Calculated properties

Na3PS4 in I-43m by G0W0@r2SCAN -> smallest direct quasiparticle gap from G0W0 on top of r2SCAN 4.38 eV, Eg,dir − Eg (G0W0 on r2SCAN) 0.00 eV [measured: Na3PS4 (P-421c): band gap 4.05 eV (powder, UV-vis diffuse reflectance)]
Sn₂OF₂ in C2/m, start: r²SCAN by G0W0@r2SCAN -> smallest direct quasiparticle gap from G0W0 on top of r2SCAN 4.50 eV, Eg,dir − Eg (G0W0 on r2SCAN) 0.12 eV
ordered K₀.₅Na₀.₅NbO₃ in Imm2 by G0W0@r2SCAN -> smallest direct quasiparticle gap from G0W0 on top of r2SCAN 3.79 eV, Eg,dir − Eg (G0W0 on r2SCAN) 0.00 eV
orthorhombic perovskite rubidium niobate, start: r²SCAN by G0W0@r2SCAN -> smallest direct quasiparticle gap from G0W0 on top of r2SCAN 4.72 eV, Eg,dir − Eg (G0W0 on r2SCAN) 0.84 eV
LuZnPO in R-3m by G0W0@r2SCAN -> smallest direct quasiparticle gap from G0W0 on top of r2SCAN 1.93 eV, Eg,dir − Eg (G0W0 on r2SCAN) 0.05 eV
Sr3SiI2 in Immm by G0W0@r2SCAN -> smallest direct quasiparticle gap from G0W0 on top of r2SCAN 0.88 eV, Eg,dir − Eg (G0W0 on r2SCAN) 0.11 eV
half-Heusler TiCoAs, start: r²SCAN by G0W0@r2SCAN -> smallest direct quasiparticle gap from G0W0 on top of r2SCAN 2.22 eV, Eg,dir − Eg (G0W0 on r2SCAN) 0.61 eV
ice XI (water) by G0W0@r2SCAN -> smallest direct quasiparticle gap from G0W0 on top of r2SCAN 10.13 eV, Eg,dir − Eg (G0W0 on r2SCAN) 0.18 eV [measured: H2O (ice, P63/mmc): optical gap 7.4 eV (ultraviolet absorption edge)]